Simulation summary

magnesium copper phosphide (MgCuP) [P4/nmm, No. 129] by rMS-RPBEl -> average volume per atom 15.1 Å3/atom
barium calcium sulfide (BaCa₃S₄) [Cmmm, No. 65] by SevenNet-l3i5+D3(BJ) (machine-learned potential) -> average volume per atom 25.0 Å3/atom
TiCoAl intermetallic [I4mm, No. 107], -1.5% [001] uniaxial strain by EAM (force field) (remark: doubtful: it relaxed to a cell whose proportions differ from the given one's by over 8%) -> average volume per atom 15.0 Å3/atom
GaAlSeS [Pm, No. 6] by HSE06+D3 -> average volume per atom 23.8 Å3/atom
LaPd₄Zn₂ intermetallic [I4/mmm, No. 139] by r2SCAN+rVV10 -> average volume per atom 16.9 Å3/atom
Ni₄AgIn intermetallic [Cmmm, No. 65] by MACE-MPA-0 (machine-learned potential) -> average volume per atom 13.5 Å3/atom
K₂RbNaOI₂ [I4mm, No. 107] by HSE -> average volume per atom 35.0 Å3/atom
tin silicide (SnSi₅) [I4̄m2, No. 119] by BEEF-vdW -> average volume per atom 22.7 Å3/atom
TiCoPtGa [I-4m2], at 4 GPa by PET-OMat-S (machine-learned potential) -> average volume per atom 13.6 Å3/atom
ZnSrSi₂N₄ [I4̄, No. 82] by r²SCAN -> average volume per atom 11.8 Å3/atom
V₃W₅ intermetallic [Im3̄m, No. 229] by PET-MAD-S 1.6 (machine-learned potential) -> average volume per atom 15.0 Å3/atom
BaSr₂CaPt intermetallic [P4/mmm, No. 123] by r²SCAN -> average volume per atom 42.8 Å3/atom
BaSrBiSbO6 [Cm] by LDA -> average volume per atom 15.0 Å3/atom
arsenopyrite (FeAsS), pressurized to 3 GPa by GGA-PBEsol -> average volume per atom 13.6 Å3/atom [experimental value: FeAsS (P21/c) at ambient pressure: volume = 14.62 Å³/atom (diffraction)]
manganese cobalt boride (Mn₃CoB₂) [Fmm2, No. 42] by r2SCAN+rVV10 -> average volume per atom 9.1 Å3/atom
Tl2ZrF6 [P-3m1], +3% biaxial strain in the (0001) plane by GGA-PBEsol -> average volume per atom 17.8 Å3/atom
magnesium scandium oxide (MgSc₂O) [R3m, No. 160] by r²SCAN -> average volume per atom 17.4 Å3/atom
lithium arsenide (Li₃As) [Fm3̄m, No. 225] by GGA-PBEsol -> average volume per atom 14.0 Å3/atom [experimental value: Li3As (P63/mmc): volume = 16.27 Å³/atom (diffraction)]
Mg₄Bi intermetallic [P3̄m1, No. 164] by HSE -> average volume per atom 25.0 Å3/atom
GeO [Fm3̄m, No. 225] by OFR2 -> average volume per atom 13.0 Å3/atom
IrPb intermetallic [Cmcm, No. 63] by HISS -> average volume per atom 20.4 Å3/atom [experimental value: IrPb (P63/mmc): volume = 19.21 Å³/atom (diffraction)]
Zn₄CdSe₄Te [Imm2, No. 44], pressurized to 2 GPa by r²SCAN -> average volume per atom 24.2 Å3/atom
Cs3KRb2Au3F3 [Cm] by r²SCAN -> average volume per atom 31.8 Å3/atom
AlS [C2/m] by r2SCAN+D3(BJ) -> average volume per atom 21.8 Å3/atom
platinum zinc antimonide (Pt₃Zn₂Sb) [P3̄m1, No. 164] by HSE (remark: doubtful: it relaxed to a cell whose proportions differ from the given one's by over 8%) -> average volume per atom 16.0 Å3/atom
γ-Mg₂SiO₄ by SCAN -> average volume per atom 9.3 Å3/atom [experimental value: volume = 9.36 Å³/atom (diffraction)]
SrPtPb₃ intermetallic [I4mm, No. 107], pressurized to 5 GPa by HSE -> average volume per atom 27.0 Å3/atom
strontium gallium germanide (Sr₂Ga₃Ge) [Pmm2, No. 25] by r2SCAN+D3(BJ) -> average volume per atom 24.7 Å3/atom
α-PbO2-type GeO₂ by PET-MAD-S 1.6 (machine-learned potential) -> average volume per atom 9.1 Å3/atom [experimental value: GeO2 (P42/mnm): volume = 9.21 Å³/atom (diffraction)]
Ba₄Te₃S [Pm3̄m, No. 221] by GGA-PBEsol -> average volume per atom 39.6 Å3/atom
MgAuZn2 [P4/mmm] by vdW-DF-cx -> average volume per atom 15.9 Å3/atom
Sm₂SbO₂ [I4/mmm, No. 139] by r²SCAN -> average volume per atom 21.3 Å3/atom